First-principles data

Calculations on Ga2Te5 (space group #87) with GW (G₀W₀@r2SCAN) yield a calculated minimum direct band gap of 1.66 eV, a renormalisation factor Z at the valence-band maximum of 0.76, a QP weight at the CBM of 0.78, a calculated SOC-corrected band gap of 1.58 eV and a calculated direct band gap with SOC of 1.61 eV. In experiments on Ga2Te5 (I4/m), the smallest direct gap is 1.36 eV (film, optical absorption corrected for scattering).

With DFT-HSE06, we obtain for KMo2O2Cl7 (space group #15) a calculated minimum direct band gap of 3.04 eV.

With DFT-HSE06, we obtain for Ca2SnO4 (space group #55) a calculated minimum direct band gap of 4.57 eV, a calculated SOC-corrected band gap of 4.50 eV and a calculated direct band gap with SOC of 4.57 eV. In the lab, it shows a band gap of 5.05 eV.

With DFT-HSE06, we obtain for CsCl4 (space group #14) a calculated minimum direct band gap of 3.82 eV and a calculated SOC-corrected band gap of 3.81 eV.

With DFT-HSE06, we obtain for zinc-blende LaN a calculated minimum direct band gap of 3.20 eV and a calculated SOC-corrected band gap of 2.09 eV.

Calculations on CuNi2IrO6 (space group #1) with r2SCAN+U yield a calculated minimum direct band gap of 0.36 eV and a calculated SOC-corrected band gap of 0.14 eV.

Calculations on SmAsO4 (space group I41/a) with DFT-r2SCAN (remark: 4f levels left out) yield a calculated minimum direct band gap of 4.96 eV.

With DFT-HSE06, we obtain for RbKSeS (space group #156) a calculated minimum direct band gap of 2.43 eV and a calculated SOC-corrected band gap of 1.95 eV.

Calculations on Pb2USe4 (space group #55) with r2SCAN+rVV10 yield a calculated minimum direct band gap of 0.73 eV and a calculated SOC-corrected band gap of 0.39 eV.

With GW (G₀W₀@r2SCAN), we obtain for V2O5 (space group #63) a calculated minimum direct band gap of 4.23 eV, a renormalisation factor Z at the valence-band maximum of 0.72 and a QP weight at the CBM of 0.71. In experiments on V2O5 (Pmmn), the smallest direct gap is 2.3 eV (powder, diffuse reflectance).

Calculations on Ca3AlAs3 (space group #64) with DFT-HSE06 yield a calculated minimum direct band gap of 1.62 eV and a calculated SOC-corrected band gap of 1.55 eV.

Calculations on Bi2CoFeO6 (space group #99) with DFT-HSE06 yield a calculated minimum direct band gap of 3.12 eV and a calculated SOC-corrected band gap of 2.39 eV.